Computed values

Crystal; Space group; Case; Functional; Calculated smallest direct gap [eV]; observed
MgZn2O3; #71; -; DFT (PBEsol); 2.343; MgZn2O3 (alloy, P63mc): band gap = 3.99 eV (film, optical transmission)
MgGeN2; #156; (11-20) slab, 6.4 Å film; HSE06 hybrid DFT; 2.247; MgGeN2 (Pna21): band gap = 4.28 eV (film, optical transmittance)